Q: What does DFT-PBE give for CuNd₂BaO₅ in No. 127 (remark: 4f moments left out)?
A: The spin moment of Cu is 0.55 μB.

Q: What does LAK give for Pb₃Y₅ in No. 193?
A: The net moment is 0.00 μB/atom.

Q: What does optB88-vdW give for zincblende GaSb in No. 216?
A: The longitudinal speed of sound is 3.94 km/s, the transverse speed of sound is 2.31 km/s and the Debye temperature is 244 K.
Experiment gives GaSb (F-43m) a longitudinal speed of sound of 4.3 km/s, a transverse speed of sound of 2.52 km/s and a Debye temperature of 266 K (zincblende, 300 K).

Task: estimate the HSE06+D3 result for zincblende AgI.
Answer: lattice constant a 6.468 Å
In the lab, it shows a = 6.502 Å (sphalerite).

Q: What does HSEsol give for Pb3BiV3O12 in Cc?
A: The volume is 16.1 Å³/atom.

Q: What does rVV10 give for tetragonal InTlSe₂?
A: The lattice constant a is 8.195 Å and the lattice constant c is 6.995 Å.
In experiments on InTlSe2 (I4/mcm), a = 8.084, c = 6.844 Å (TlSe type, 298 K, X-ray powder diffraction).

Task: estimate the HSEsol result for Na₂B₈O₁₃ in No. 14.
Answer: computed band gap 7.22 eV

Task: estimate the RPBE result for CuInTe2 in I-42d.
Answer: energy of formation -0.29 eV/atom
In the lab, it shows a formation enthalpy of -107.1 kJ/mol, or -0.2775 eV/atom.

Task: estimate the rev-vdW-DF2 result for pseudo-hollandite Cr₅TlSe₈.
Answer: computed least direct gap 0.52 eV

Q: What does r²SCAN0 give for scheelite-type NaIO₄?
A: The volume is 13.7 Å³/atom.
Experimentally, it has a volume of 14.18 Å³/atom (diffraction).

Task: estimate the DD-RSH-CAM with spin-orbit coupling result for Nb₂Rb₃AsSe₁₁ in No. 9 (after r2SCAN+rVV10 structural relaxation).
Answer: computed band gap 2.29 eV

Q: What does hybrid DFT (HSE06) give for delta-PbCsI₃ in No. 62?
A: The energy of formation is -1.15 eV/atom.
Measurements on PbCsI3 (Pnma) find a formation enthalpy of -538.9 kJ/mol (solution calorimetry in DMSO).

Q: What does vdW-DF2 give for cubic MnTlCl₃ (remark: in its own antiferromagnetic order)?
A: The net moment is 0.00 μB/atom.

Task: estimate the RPBE result for MnNb2O6 in Pbcn.
Answer: electronic permittivity 6.21

Q: What does OFR2 give for monoclinic Sn₅Cu₆?
A: The lattice constant a is 10.969 Å, the lattice constant b is 7.245 Å, the lattice constant c is 9.743 Å and the cell angle β is 98.45 degrees.
Experiment gives it a = 11.022, b = 7.282, c = 9.827 Å (on the paper's own axes).

Q: What does r²SCAN-L give for 2H-MoSe₂ in No. 194?
A: The lattice constant a is 3.331 Å and the lattice constant c is 13.643 Å.
When it is measured, a = 3.289, c = 12.92 Å (2H, powder X-ray diffraction).